DFT results

Formula & Symmetry & System & Functional & Remark & Result & experimental value \\
\hline
GeSi$_{2}$O$_{6}$ & C222 & - & PBE & - & average volume per atom 14.9 Å^3/atom & - \\
intermetallic LiCo$_{4}$Au$_{2}$Cd & Pmmm & - & PET-OMat-S (machine-learned potential) & - & lowest optical-branch frequency at the BZ center (negative for an imaginary mode) -48.74 cm-1 & - \\
Sc$_{3}$C$_{2}$I & P-3m1 & - & WC & doubtful: the gap is so narrow that the bands may be inverted & reciprocal of the direction-averaged inverse hole effective mass 0.354 m_e & - \\
yttrium gallium aluminum nitride (YGa$_{2}$Al$_{3}$N$_{6}$) & P3m1 & +3% equibiaxial strain in (11-20) & PW91 & - & reciprocal of the direction-averaged inverse hole effective mass 0.505 m_e; strain energy per atom 22.14 meV/atom; half-trace of the in-plane stress tensor (compression negative) 9.780 GPa & - \\
Co15Al4 & P4/mmm & - & MEAM (force field) & - & Hill-averaged shear modulus G$_{H}$ 93.14 GPa; VRH-averaged elastic modulus E 239.2 GPa; C$_{11}$ 286.3 GPa; C$_{12}$ 152.2 GPa; C$_{13}$ 136.6 GPa; C$_{33}$ 246.1 GPa & - \\
titanium selenide (TiSe$_{2}$) & - & 2D sheet, fixed SnSe$_{2}$ cell & MACE-MPA-0 (machine-learned potential) & without LO-TO splitting & highest optical phonon frequency at Γ 219 cm-1 & - \\
InAgF2Cl2 & P4mm & - & PBE & - & density of states N(E) averaged over approximately E$_{F}$ ± 0.2 eV 0.187 states/eV per atom & - \\
elpasolite YKCs$_{2}$F$_{6}$ & - & - & SevenNet-0 (machine-learned potential) & - & average volume per atom 22.2 Å^3/atom & volume 21.06 Å³/atom (diffraction) \\
cubic perovskite cesium cadmium fluoride & Pm-3m, #221 & (111)-plane biaxial strain: +2% & PBE & doubtful & reciprocal of the direction-averaged inverse hole effective mass 1.160 m_e & - \\
potassium nickel fluoride (K$_{2}$NiF$_{6}$) & Fm-3m & fixed Rb$_{2}$NiF$_{6}$ cell & PBEsol & doubtful & reciprocal of the direction-averaged inverse hole effective mass 8.236 m_e & - \\
FeTeSe & Pmn2$_{1}$ & -1% equibiaxial strain in (001) & PBE & - & distance from Se to its farthest first-shell neighbor 2.744 Å; strain perpendicular to the (001) plane 0.335 % & - \\
YP & Fm-3m & - & PBEsol & without LO-TO splitting & highest optical phonon frequency at Γ 257 cm-1 & - \\
intermetallic Ni$_{3}$Pd & Fm-3m & at 5 GPa & PBE & - & average volume per atom 11.9 Å^3/atom & - \\
FePd & P63/mmc & - & PBE & - & c-axis unscreened plasma energy 4.983 eV; directionally averaged resistivity–mean free path product 9.423 10⁻¹⁶ Ω m²; ρ$_{0λ}$ within the basal plane 8.214 10⁻¹⁶ Ω m²; out-of-plane (c-axis) ρλ product 13.35 10⁻¹⁶ Ω m² & - \\
zirconium titanium oxide (ZrTiO$_{4}$) & Cmmm & uniaxial strain ∥ [001]: -1.5% & PBEsol & - & strain energy per atom 3.003 meV/atom; uniaxial stress σ (positive in tension) -5.445 GPa & - \\
AlPS4 & I222 & +1.6% biaxial strain in the (001) plane & r2SCAN+D3(BJ) & without LO-TO splitting & highest optical phonon frequency at Γ 584 cm-1 & - \\
cubic ZnS & - & - & PBE & without LO-TO splitting & highest optical phonon frequency at Γ 261 cm-1 & highest zone-centre phonon 277.5 cm⁻¹ (16 K, Raman scattering) \\
layered perovskite TiSr$_{2}$O$_{4}$ & - & -1% equibiaxial strain in (110) & PBE & doubtful & electron band mass 0.63 m_e & - \\
intermetallic Nb$_{3}$Sn & Pm-3m & at 1.5 GPa & PBE & - & average volume per atom 18.6 Å^3/atom & Nb3Sn (Pm-3n) at ambient pressure: volume 18.49 Å³/atom (diffraction) \\
zinc indium selenide (ZnIn$_{2}$Se$_{4}$) & Fmm2 & - & PBEsol & - & energy relative to the I-4 ordering 1.536 meV/atom & - \\
cobalt nickel silicide (CoNiSi$_{2}$) & Pmc2$_{1}$ & +1.5% equibiaxial strain in (010) & PBE & - & computed E$_{g}$ 0.00 eV & - \\
β-AlCo & - & - & PBE & - & density of states N(E) averaged over approximately E$_{F}$ ± 0.2 eV 0.435 states/eV per atom; mean magnitude of the group velocity on the Fermi surface 2.807 10⁵ m/s & - \\
La2FeAlO6 & P4/mmm & - & PET-OMat-S (machine-learned potential) & without LO-TO splitting & highest optical phonon frequency at Γ 679 cm-1 & - \\
alpha-cristobalite SiO$_{2}$ & - & - & PBEsol & - & ΔE$_{f}$ -2.88 eV per atom & formation enthalpy -909 kJ/mol (α-cristobalite, 298 K) \\
WMoSe4 & P-6m2 & -0.75% uniaxial strain along [0001] & GW (G₀W₀@PBE) & - & computed E$_{g}$ 1.13 eV & Mo0.5W0.5Se2 (monolayer, P63/mmc): optical gap 1.57 eV (monolayer, 300 K, photoluminescence) \\
ScSbSe$_{2}$Te & R3m & uniaxial strain ∥ [1-100]: +0.75% & PBE+D3(BJ) & - & mean ε$_{trans}$ -0.206 % & - \\
lanthanum nickel silicide (La$_{2}$NiSi$_{6}$) & Amm2 & - & PBEsol & - & density 4.903 g/cc; average nearest-neighbor distance ⟨d$_{NN}$⟩ 2.495 Å; lattice constant a 3.994 Å; unit-cell edge length b 3.910 Å; unit cell dimension c 21.90 Å; average nearest-neighbor distance at the 5-coordinate Ni site 2.319 Å & - \\
VTi$_{2}$CN$_{2}$ & C2/m & -1% equibiaxial strain in (100) & CHGNet 0.3.0 (machine-learned potential) & - & average volume per atom 9.4 Å^3/atom & - \\
PI$_{3}$ & P6$_{3}$ & - & r2SCAN+D3(BJ) & - & lowest optical-branch frequency at the BZ center (negative for an imaginary mode) 29.84 cm-1 & - \\
rock-salt ErSb & Fm-3m & -1% equibiaxial strain in (111) & PBE & - & net magnetic moment μ 1.33 μB per atom & - \\
GeSi4C5 & I-4m2 & - & PET-MAD-S 1.6 (machine-learned potential) & without LO-TO splitting & highest optical phonon frequency at Γ 902 cm-1 & - \\
H-LaBO3 & P21/m & -1% uniaxial strain along [001] & PBE & - & static dielectric constant κ 17.4 & unstrained LaBO3 (Pnma): static permittivity 11.8 (ceramic, at about 15 GHz, sintered at 1300 C) \\